Computed values

crystal; space group; theory; result; observed
TiNbAl; P63/mmc; r2SCAN meta-GGA; mean atomic volume 16.7 Å³ per atom; -
Al₃RuY₃Ge₂; P6̄2m; DFT (PBE); computed band gap E_g 0.00 eV; -
Th3P4-type Np₃As₄; I4̄3d; DFT (PBE); total magnetic moment per atom 1.31 μB/atom; saturation moment per atom = 0.57 μB (magnetization)
vacancy-ordered double perovskite cesium hexaiodoplatinate(IV); -; HSEsol; mean atomic volume 40.6 Å³ per atom; volume = 40.73 Å³/atom (diffraction)
Tl2CoPdF6; P4/mmm; r²SCANh; formation energy from the elements -2.01 eV/atom; -
Ni₃Sr; R3̄m; DFT (PBEsol); "ρ_calc 6.23 g cm⁻³; Fermi-level density of states 1.04 per eV per atom"; -
LiSiP; Cmcm; LAK; "ρ_calc 2.02 g cm⁻³; energy above the lowest-energy combination of other phases 89 meV/atom; Fermi-level density of states 0.02 per eV per atom"; -
Cs₂GeI₄Br₂; I4/mmm; r²SCAN+rVV10; total magnetic moment per atom 0.00 μB/atom; -
V3TeBr7; P1; r²SCAN+U+rVV10; formation energy from the elements -0.92 eV/atom; -
Nb₂CuSe₄; P3m1; r²SCAN+rVV10; "ρ_calc 6.61 g cm⁻³; energy above the lowest-energy combination of other phases 34 meV/atom; cohesion energy 4.92 eV/atom; Fermi-level density of states 0.42 per eV per atom"; -
AgSrSeF; P4/nmm; r²SCAN+rVV10; "modulus of elasticity in shear 31 GPa; Young's modulus 79 GPa"; -
dipotassium disilicate; I2₁3; HSE06 hybrid DFT; computed lowest direct bandgap 5.79 eV; -
plumbous oxide; I4/mmm; rev-vdW-DF2; total magnetic moment per atom 0.00 μB/atom; -
Nb₃B₄; Immm; DFT (PBE); mean atomic volume 10.5 Å³ per atom; volume = 10.97 Å³/atom (diffraction)
Li7Ag2Bi3; Imm2; r2SCAN meta-GGA; "ρ_calc 6.40 g cm⁻³; energy above the lowest-energy combination of other phases 23 meV/atom; cohesion energy 2.44 eV/atom"; -
Y3Fe5O12; C2; r²SCAN+U; "ρ_calc 4.93 g cm⁻³; energy above the lowest-energy combination of other phases 197 meV/atom"; Y3Fe5O12 (Ia-3d): density = 5.17 g/cm³ (ceramic, X-ray density, X-ray diffraction)